Simulation summary

[r²SCAN+rVV10] ordered GeTe₀.₅Se₀.₅ in C2/m: B_0 = 29 GPa [experiment: GeTe0.5Se0.5 (alloy, R3m): bulk modulus = 43 GPa (synchrotron powder XRD in a diamond anvil cell)]
[r2SCAN] Gd1 La1 O6 U1 in C2/m: mass density = 8.42 g/cm^3, signed distance to the hull of all other phases (positive above) = 11 meV per atom, cohesive energy E_c = 7.05 eV per atom
[r2SCAN] ScGeSe in P4/nmm, neutral Sc vacancy, Sc-rich: E_f = 5.23 eV
[r²SCAN+U] Al1 Cr2 Li1 O8 V2 in Cmc2₁: G = 81 GPa, modulus of elasticity in tension = 213 GPa